DFT results

| Formula | Space group | Method | Bulk modulus B0 [GPa] | lab value |
|---|---|---|---|---|
| AlAsO4 (aluminum arsenate) | P1, #1 | MACE-MPA-0 (machine-learned potential) | 19 | AlAsO4 (low-quartz type, P3121): bulk modulus = 36 GPa (single crystal, single-crystal X-ray diffraction in diamond-anvil cell) |